Simulation summary

When MgHgO$_2$ (space group R$\bar{3}$m) is calculated with AFQMC on the volume (with the RPA's size correction), the AFQMC bulk modulus is 92.2 GPa, the V$_0$ (AFQMC) is 13.42 Å³/atom and the ΔV/V (AFQMC − DFT) is 0.7 %.
We ran AFQMC on the volume (with the RPA's size correction) on KNaZn$_3$O$_4$ (space group Cm) and found that its AFQMC bulk modulus is 85.9 GPa, its V$_0$ (AFQMC) is 13.49 Å³/atom and its ΔV/V (AFQMC − DFT) is 1.0 %.
We ran AFQMC on the volume (with the RPA's size correction) on PbGa$_2$O$_4$ (space group Ama2) and found that its AFQMC bulk modulus is 66.7 GPa, its V$_0$ (AFQMC) is 15.08 Å³/atom and its ΔV/V (AFQMC − DFT) is -0.5 %. Measurements on it find a volume of 15.07 Å³/atom (diffraction).
We ran AFQMC on the volume (with the RPA's size correction and r2SCAN's curve) on cubic K$_2$LiAlF$_6$ and found that its AFQMC bulk modulus is 60 GPa and its V$_0$ (AFQMC) is 11.92 Å³/atom. In the lab, K2LiAlF6 (Fm-3m) shows a volume of 12.06 Å³/atom (diffraction).